DFT results

When RuSb2 (Pnnm) is measured, the formation enthalpy is -50.4 kJ/mol (give or take 0.016, by direct synthesis calorimetry). Calculations on marcasite-type ruthenium diantimonide with PW91 (remark: doubtful: it includes the strain energy of another functional's geometry) yield a formation enthalpy of -0.2 eV per atom.
With PBE, we obtain for orthorhombic ordered Hf0.5Zr0.5SnS4 in C222, orthorhombic (remark: doubtful: the cell and its end members may not have kept one structure) a ZrSnS4–HfSnS4 mixing energy (I-4m2 endmembers as reference) of 0.088 meV/atom.
With SevenNet-0+D3(BJ) (machine-learned potential), we obtain for a sheet of GaSe in P-6m2 (4 layers) a cleaving energy of 0.3 J/m2.
With rev-vdW-DF2, we obtain for monoclinic TiPtSe2Te2 in Pm, monoclinic a volume of 24 Å³/atom.
Calculations on a sheet of Sn3ZnO4 in Amm2 (1 layer) with PBE+D3(BJ) (remark: doubtful) yield a CBM depth below vacuum of 2.7 eV.
With PBEsol, we obtain for a (001)-oriented slab of indium(I) iodide (InI) (roughly 12 Å in thickness, outermost In sites occupied by Au) an average nearest-neighbor distance ⟨d_NN⟩ of 2.901 angstrom, a geometric thickness (center to center of the outermost atoms) of 10.03 angstrom and a nearest-neighbor distance between a substituted site and the rest of the film of 2.707 angstrom.
Calculations on a (110)-oriented surface of cubic iron monoaluminide (FeAl) in Pm-3m, cubic (8.2 Å thick film) with r2SCAN yield a near-Fermi-level density of states (DOS, window half-width ≈ 0.2 eV) of 0.647 states/eV per atom, a spin polarization near E_F of -35.14 % and a maximum atom-resolved spin moment of 2.621 μ_B.
In experiments on HgSe (F-43m), the ionisation energy is 5.8 eV (photoelectric threshold). With SCAN, we obtain for the (110) surface of zinc-blende HgSe in F-43m (13.0 Å film) an ionization potential of 5.5 eV.